Crystal & Space group & Case & Functional & Remark & Result & lab value \\
\hline
CoO6Sb2 & P-31m & - & N12 & - & net spin moment 0.33 μB per atom & - \\
Ag3CuIn2 & Amm2 & - & AM05 & doubtful: it includes the strain energy of another functional's geometry & formation energy per atom 0.00 eV atom⁻¹ & - \\
MoNb2Te6 & C2/m & (100) biaxial strain, ε = -1% & r2SCAN+D3(BJ) & doubtful & density of states N(E) averaged over approximately EF ± 0.2 eV 0.315 states/eV per atom & - \\
Li2SiO3 & Cmc21 & +3.6% uniaxial strain along [010], other dimensions held & DFT (PBEsol) & - & static dielectric constant 6.7 & unstrained Li2SiO3 (Cmc21): static permittivity 6.7 (1 kHz to 10 MHz) \\
Al2C3Mo5 & R-3m & - & SevenNet-l3i5 (machine-learned potential) & - & V/N 13.0 Å³ per atom & - \\
CoV5 & Cmmm & (001) biaxial strain, ε = +0.75% & PET-OMat-S (machine-learned potential) & - & strain-induced change in total energy 0.924 meV per atom; mean biaxial stress (tension positive) 1.527 GPa & - \\
CsNa2SbSe4 & I-42m & - & DFT (PBEsol) & - & formation energy per atom -0.75 eV atom⁻¹ & - \\
Co3Si & Pm-3m & - & DFT (r2SCAN) & - & density 7.820 g/cc; average nearest-neighbor distance ⟨dNN⟩ 2.487 angstrom; lattice parameter along the a axis 3.517 angstrom; avg. NN distance at the Co site (12 neighbors) 2.487 angstrom & - \\
S6Sn2Ti & R-3 & - & r2SCAN+D3(BJ) & - & density 4.000 g/cc; average nearest-neighbor distance ⟨dNN⟩ 2.487 angstrom; lattice parameter along the a axis 6.242 angstrom; unit cell dimension c 17.63 angstrom; avg. NN distance at the Ti site (6 neighbors) 2.468 angstrom & - \\
MoN5Zr4 & R-3m & - & DFT (r2SCAN) & - & density of states N(E) averaged over approximately EF ± 0.2 eV 0.446 states/eV per atom & - \\
Mg4CdHgSn2Se8 & Pm & - & PET-MAD-S 1.6 (machine-learned potential) & without LO-TO splitting & highest Γ-point phonon frequency 314 cm-1 & - \\
GeSi2 & P-3m1 & (0001) biaxial strain, ε = -1.2% & hybrid DFT (HSE06) & - & calculated smallest valence-to-conduction band gap at the same k-point 1.375 eV; strain-induced change in total energy 4.577 meV per atom; mean biaxial stress (tension positive) -2.878 GPa & - \\
Al7CoCu6 & P2/m & (001) biaxial strain, ε = +0.75% & DFT (r2SCAN) & - & strain-induced change in total energy 0.621 meV per atom; mean biaxial stress (tension positive) 1.026 GPa & - \\
AuCaP & P-6m2 & - & DFT (PBEsol) & doubtful: it includes the strain energy of another functional's geometry & formation energy per atom -0.91 eV atom⁻¹ & - \\
K2NiF4-type Ca2GeO4 & - & (100) biaxial strain, ε = +1.5% & DFT (PBEsol) & - & V/N 11.9 Å³ per atom & unstrained Ca2GeO4 (Pnma): volume 14.46 Å³/atom (295 K, diffraction) \\
Ti7AlN2 & Fm-3m & - & BLYP & - & density of states N(E) averaged over approximately EF ± 0.2 eV 1.071 states/eV per atom & - \\
AsCd4ISe2 & Ama2 & - & hybrid DFT (HSE06) & - & formation energy per atom -0.57 eV atom⁻¹ & - \\
CsGeS3 & P-1 & - & SCAN+rVV10 & doubtful: it includes the strain energy of another functional's geometry & formation energy per atom -0.84 eV atom⁻¹ & - \\
NaCl-type InTe & - & uniaxial strain ε = +2% along [110] & hybrid DFT (HSE06) & - & density of states N(E) averaged over approximately EF ± 0.2 eV 0.431 states/eV per atom; mean magnitude of the group velocity on the Fermi surface 10.55 10⁵ m/s; strain-induced change in total energy 1.786 meV per atom; tension-positive uniaxial stress 1.148 GPa & - \\
BaIrRhSn2 & I-4m2 & - & DFT (r2SCAN) & - & formation energy per atom -0.57 eV atom⁻¹ & - \\
LiNbTe2 & P63/mmc & - & mTASK & - & CBM effective mass 0.48 m_0 & - \\
Hf2InN & R-3m & uniaxial strain ε = +2% along [11-20] & PET-OMat-S (machine-learned potential) & - & V/N 17.1 Å³ per atom & - \\
CrNaSe2 & P-3m1 & - & r2SCAN+SOC & - & net spin moment 0.75 μB per atom & CrNaSe2 (R-3m): saturation moment per atom 0.75 μB (single crystal, in a saturating field, 2 K, SQUID magnetometry) \\
YGaBr6 & Fm-3m & - & SevenNet-0 (machine-learned potential) & - & V/N 39.5 Å³ per atom & - \\
Ga4GeSb2Se & I-42m & - & hybrid DFT (HSE06) & - & V/N 26.5 Å³ per atom & - \\
Ir8Ru & I4/mmm & - & MACE-MPA-0 (machine-learned potential) & - & formation energy per atom -0.02 eV atom⁻¹ & - \\
GaKOSe & Pmm2 & - & SevenNet-0 (machine-learned potential) & - & V/N 23.3 Å³ per atom & - \\
Bi4Se7Si & P-3m1 & - & rVV10 & - & VRH shear modulus G 23.76 GPa; VRH Young's modulus 59.42 GPa; elastic stiffness c11 84.14 GPa; elastic stiffness c12 23.31 GPa; elastic stiffness c13 25.55 GPa & - \\
AlMo3Nb3Ta & R3 & - & MACE-MPA-0 (machine-learned potential) & - & V/N 17.0 Å³ per atom & - \\
Ba2La2O5 & P21/c & - & SCAN & doubtful & CBM effective mass 1.86 m_0 & - \\
BiNaO6Ti2 & P4mm & - & mBJ & - & mh* (harmonic average over directions) 0.644 m_0 & - \\
K4Pt2SeTe3 & Cm & (100) biaxial strain, ε = -0.8% & DFT (r2SCAN) & - & V/N 31.0 Å³ per atom & - \\